DFT results

Within PET-OMAD-S (machine-learned potential), GaIn₃Sc₃N₇ (R3m, no. 160) is found to have a lowest zone-center optical phonon frequency (negative if imaginary) of 63.77 1/cm. Hf₃GeC (Cmcm, no. 63) (in the unit cell of Hf₃SiC) was studied in DFT (PBEsol), where its D(E) averaged from about 0.2 eV below to about 0.2 eV above E_F equals 0.498 states/eV per atom. Ti2AuC (P63/mmc) was studied in r2SCAN+SOC, where its D(E) averaged from about 0.2 eV below to about 0.2 eV above E_F equals 0.739 states/eV per atom. ScSbSe (P4/nmm) was studied in DFT-LDA, where its D(E) averaged from about 0.2 eV below to about 0.2 eV above E_F equals 0.382 states/eV per atom, its Hill-averaged shear modulus G_H equals 43.57 GPa, its modulus of elasticity (Hill average) equals 107.5 GPa, its c11 equals 148.4 GPa, its c12 equals 53.95 GPa and its c13 equals 20.96 GPa. Within DFT (PBEsol), Rb2TaCl3F (Immm) is found to have an elastic Debye temperature θ_D of 201.3 K. Within r2SCAN+rVV10, SnTiO3 (P21/m) (-2.4% biaxial strain in the (010) plane) is found to have a lowest zone-center optical phonon frequency (negative if imaginary) of 44.84 1/cm. Nb5Cr (Cmmm) (-3.6% biaxial strain in the (010) plane, other dimensions held) was studied in r2SCAN meta-GGA (remark: doubtful: the average over energy may be far from the value at the Fermi level itself, and can even change the other way), where its D(E) averaged from about 0.2 eV below to about 0.2 eV above E_F equals 1.172 states/eV per atom. Zn₄Co₃Rh (P4/mmm, no. 123) was studied in PBEsol+SOC, where its D(E) averaged from about 0.2 eV below to about 0.2 eV above E_F equals 1.301 states/eV per atom, its max. atomic spin moment m_s equals 0.984 μ_B and its maximum magnitude of the site-projected orbital moment equals 0.106 μ_B. Within HSE06+D3, stibnite antimony(III) sulfide (+2% strain applied along the [001] axis) (remark: without LO-TO splitting) is found to have an ω_max(Γ) of 363 1/cm. Co₃RuSc₂ (R3̄m, no. 166) was studied in SCAN+rVV10, where its formation energy from the elements equals -0.38 eV per atom. Y₂In₃SbTe₆ (Cm, no. 8) was studied in DFT (PBEsol), where its crystallographic density D_x equals 6.019 g/cc, its average nearest-neighbor distance equals 3.087 Å, its lattice parameter a equals 7.467 Å, its cell length b equals 12.95 Å, its unit cell dimension c equals 8.424 Å and its cell angle beta (conventional cell) equals 107.2 °. Cu₄Ag₂Pt (I4/mmm, no. 139) was studied in DFT (PBEsol), where its D(E) averaged from about 0.2 eV below to about 0.2 eV above E_F equals 0.340 states/eV per atom, its Hill-averaged shear modulus G_H equals 44.36 GPa, its modulus of elasticity (Hill average) equals 120.7 GPa, its c11 equals 211.4 GPa, its c12 equals 91.82 GPa and its c13 equals 131.3 GPa. AuPdRuV (Pmmm, no. 47) was studied in r2SCAN meta-GGA (remark: doubtful), where its D(E) averaged from about 0.2 eV below to about 0.2 eV above E_F equals 0.787 states/eV per atom, its mean magnitude of the group velocity on the Fermi surface equals 3.121 10⁵ m/s, its spin polarization near E_F equals 72.76 % and its max. atomic spin moment m_s equals 1.758 μ_B. Within PET-MAD-S 1.6 (machine-learned potential), Ba₄GeP (P4/mmm, no. 123) is found to have a volume of 39.9 Å3/atom. Within PBEsol+DMFT, Ag₂CuCoSr₄N₂ (I4/mmm, no. 139) is found to have a largest lasting magnetic moment of any d shell in the paramagnetic regime of 2.779 μ_B and a largest equal-time local magnetic moment of any d shell of 2.917 μ_B. Ca₂SrAs₂ (P3̄m1, no. 164) was studied in RPA@r2SCAN, where its formation energy from the elements equals -1.32 eV per atom. Within r2SCAN meta-GGA, NbRhPtCu (I-4m2) is found to have a computed energy band gap of 0.00 eV. Al₂AgAsSe₂ (I4̄m2, no. 119) was studied in PET-OMAD-S (machine-learned potential), where its c44 equals 29.02 GPa, its Voigt-Reuss-Hill Poisson ratio ν_VRH equals 0.330, its speed of sound (longitudinal, polycrystalline) equals 4.530 km s⁻¹, its transverse wave speed c_T in a polycrystalline solid equals 2.284 km s⁻¹ and its elastic Debye temperature θ_D equals 265.5 K. Within DFT-LDA, TiBr3 (R-3) is found to have a magnetic moment per atom of 0.25 μ_B/atom. KC₂N₂Br (C2/m, no. 12) was studied in r2SCAN meta-GGA, where its ⟨ε_∞⟩ equals 2.385 and its long-wavelength refractive index n_∞ averaged over polarisation directions equals 1.544. LaRuAsO (P4/nmm) was studied in OFR2, where its volume equals 17.8 Å3/atom. Within HISS, molybdenum mononitride (P6₃/mmc, no. 194) (biaxial ε_∥ = +2.4%, (101̄0) plane) is found to have a volume of 10.0 Å3/atom. When unstrained MoN (P63mc) is measured, the volume is 10.01 Å³/atom (diffraction). Within HSE06 hybrid DFT, InAlAg₂SeS₃ (P1, no. 1) is found to have a volume of 23.9 Å3/atom. Within r2SCAN meta-GGA, InZn₂N (R3̄m, no. 166) is found to have a crystallographic density D_x of 7.174 g/cc, an average nearest-neighbor distance of 2.335 Å, a lattice parameter a of 3.186 Å, a unit cell dimension c of 20.50 Å and an avg. NN distance at the Zn site (3 neighbors) of 2.109 Å.